{"formula": "monoclinic Cr3RuO6(OH)2", "sg": "#12", "xc": "r2SCAN", "largest atomic magnetic moment [μB]": 2.33, "magnetic polarization J [T]": 0.57, "unsigned degree of spin polarisation at E_F [%]": 100}
{"formula": "cubic CsFeO2", "xc": "PBE", "largest atomic magnetic moment [μB]": 3.15, "magnetic polarization J [T]": 0.00, "expt.": "CsFeO2 (Pbca): ordered moment = 3.9 μB (for Fe, neutron powder diffraction)"}
{"formula": "hexagonal Lu6MnTe2", "sg": "#189", "xc": "r2SCAN", "largest atomic magnetic moment [μB]": 3.18, "magnetic polarization J [T]": 0.07, "unsigned degree of spin polarisation at E_F [%]": 40, "ferromagnetic stabilization energy relative to the lowest competing magnetic order [meV per magnetic atom]": 20}
{"formula": "orthorhombic NbV2Si", "sg": "#40", "xc": "r2SCAN", "largest atomic magnetic moment [μB]": 0.37, "magnetic polarization J [T]": 0.19, "unsigned degree of spin polarisation at E_F [%]": 44, "ferromagnetic stabilization energy relative to the lowest competing magnetic order [meV per magnetic atom]": 4}